Relaxed structures from a DFT study of interstitial B in MgF2 (P42/mnm)

They can include metastable forms and reference structures, such as a clean host or a free molecule. Learned potentials proposed many of the starting structures, and made any amorphous part.

A periodic cell (BF52Mg26, atomic moments summing to 0.6 μB), relaxed in r2SCAN with forces of up to 0.11 eV/Å left:
79
Lattice="9.2388 0 -3.0447 0 4.6194 -9.1341 4.6194 9.2388 0" pbc="T T T"
Mg 13.682 13.509 -12.143
F 8.226 5.438 -10.656
F 10.171 8.306 -10.664
Mg 6.891 6.925 -10.625
F 8.365 10.147 -10.625
Mg 11.483 11.466 -10.593
F 10.15 12.937 -10.632
F 10.673 6.022 -9.159
B 1.041 6.141 -9.186
Mg 4.642 4.622 -9.118
Mg 9.251 4.616 -9.148
F 6.008 6.035 -9.1
F 7.869 7.8 -9.132
F 3.369 7.9 -9.077
Mg 9.249 9.205 -9.123
Mg 4.68 9.314 -9.103
F 10.639 10.602 -9.065
F 6.059 10.67 -9.133
F 12.455 12.428 -9.117
F 7.862 12.473 -9.109
F 5.581 3.711 -7.604
F 3.771 5.526 -7.584
F 8.313 5.488 -7.627
Mg 6.949 6.926 -7.595
Mg 2.47 6.98 -7.575
F 10.188 8.331 -7.617
F 5.595 8.369 -7.587
F 3.724 10.134 -7.556
F 8.332 10.115 -7.608
F 12.99 10.144 -7.571
Mg 6.974 11.537 -7.591
Mg 11.587 11.541 -7.572
F 5.463 12.803 -7.557
F 10.58 6.085 -6.186
F 3.25 3.214 -6.093
Mg 4.664 4.599 -6.081
Mg 9.269 4.627 -6.119
F 6.041 6.031 -6.074
F 7.88 7.821 -6.087
Mg 4.677 9.249 -6.052
Mg 9.273 9.224 -6.088
F 6.069 10.618 -6.069
F 10.62 10.664 -6.089
F 7.941 3.146 -6.017
F 3.292 7.855 -6.048
F 10.488 4.056 -4.669
Mg 2.332 2.291 -4.57
F 0.936 3.703 -4.583
F 5.591 3.709 -4.595
F 3.756 5.528 -4.581
F 8.339 5.499 -4.59
Mg 11.481 6.824 -4.603
Mg 2.347 6.923 -4.583
Mg 6.97 6.934 -4.563
F 10.153 8.296 -4.561
F 12.653 9.788 -4.581
F 8.345 10.124 -4.564
Mg 6.941 2.25 -4.531
F 5.589 8.351 -4.529
F 9.423 2.233 -3.839
F 3.361 3.237 -3.174
Mg 9.231 4.597 -3.066
Mg 4.717 4.653 -3.067
F 3.272 7.734 -3.057
F 5.995 1.404 -3.013
F 1.449 1.452 -2.971
F 7.645 3.374 -2.971
F 6.085 6.03 -3.034
F 10.56 6.01 -2.995
F 12.369 7.594 -3.022
F 7.873 7.84 -3.032
Mg 4.629 9.215 -3.006
Mg 9.259 9.225 -3.039
Mg 2.573 2.544 -1.58
F 3.749 0.949 -1.514
F 5.51 3.718 -1.485
F 3.722 5.496 -1.544
Mg 6.993 6.936 -1.513
F 5.528 8.264 -1.517
